zinc-blende AlP [F-43m, #216] by TPSS → volume per atom 20.7 Å3/atom
CsCl-type NiAl by DFT-PBEsol → volume per atom 11.7 Å3/atom [experiment: volume 11.96 Å³/atom (diffraction)]
KBaPbNbO6 [F-43m] by MACE-MPA-0 (machine-learned potential) → volume per atom 15.0 Å3/atom
Cs2Na2PBr [P4mm, #99] by PET-MAD-S 1.6 (machine-learned potential) → volume per atom 35.1 Å3/atom
O3-NaScO2 [R-3m], +1.5% biaxial strain in the (0001) plane by DFT-PBEsol → volume per atom 11.9 Å3/atom [experiment: unstrained NaScO2 (R-3m): volume 11.77 Å³/atom (diffraction)]
OI-HfO2 by MACE-MPA-0 (machine-learned potential) → volume per atom 11.7 Å3/atom [experiment: volume 11.04 Å³/atom (diffraction)]
IrPtS2Te2 [Cm], +0.75% biaxial strain in the (001) plane by PBE+D3(BJ) → volume per atom 20.2 Å3/atom
CdSiP2 [I-42d] by PET-MAD-S 1.6 (machine-learned potential) → volume per atom 21.2 Å3/atom
ZrGeSi [Fdd2] by PET-MAD-S 1.6 (machine-learned potential) → volume per atom 17.5 Å3/atom
cubic perovskite CaSnO3 [Pm-3m, #221] by PW91 → volume per atom 13.4 Å3/atom [experiment: volume 12.28 Å³/atom (diffraction)]
ordered W0.5Mo0.5S2 [P-6m2, #187] by PBE+D3(BJ) → volume per atom 17.3 Å3/atom
NbP [P6_3/mmc, #194] by PET-OMAD-S (machine-learned potential) (remark: doubtful: it relaxed to a cell whose proportions differ from the given one's by over 8%) → volume per atom 15.8 Å3/atom
Fe3Pt2Ni3 [P4mm], -3% uniaxial strain along [110] by EAM (force field) → volume per atom 11.6 Å3/atom
ScTi3C4 [Cmmm] by MACE-MPA-0 (machine-learned potential) → volume per atom 10.8 Å3/atom
CuPt2FeO4 [C2/m, #12], biaxial ε∥ = +3%, (010) plane by DFT-PBE → volume per atom 11.6 Å3/atom
NaCl-type BaSe by PET-OMat-S (machine-learned potential) → volume per atom 37.4 Å3/atom [experiment: volume 35.94 Å³/atom (diffraction)]
WCr3N4 [P-6m2, #187], biaxial ε∥ = -1.6%, (11-20) plane by SevenNet-0 (machine-learned potential) → volume per atom 8.9 Å3/atom
Hf2ZrC3 [Immm, #71] by DFT-PBEsol → volume per atom 12.4 Å3/atom
rock-salt SnSb [Fm-3m, #225] by DFT (LDA) → volume per atom 27.6 Å3/atom [experiment: volume 28.79 Å³/atom (diffraction)]
LiAg2VO4 [Pmn2_1, #31] by PBE+U → volume per atom 13.9 Å3/atom
Cu2Cd2N [P4/mmm, #123], under an applied pressure of 6 GPa by DFT-PBE → volume per atom 15.0 Å3/atom
GeSi2N4 [Pm, #6], uniaxially strained by -0.8% along [100] by DFT-PBEsol → volume per atom 11.0 Å3/atom
strontiofluorite (SrF2) by DFT-PBEsol → volume per atom 16.0 Å3/atom [experiment: volume 16.26 Å³/atom (diffraction)]
NiAs-type CrSb, biaxial ε∥ = +3.6%, (10-10) plane by PET-OMat-S (machine-learned potential) → volume per atom 21.4 Å3/atom [experiment: unstrained CrSb (P63/mmc): volume 19.88 Å³/atom (diffraction)]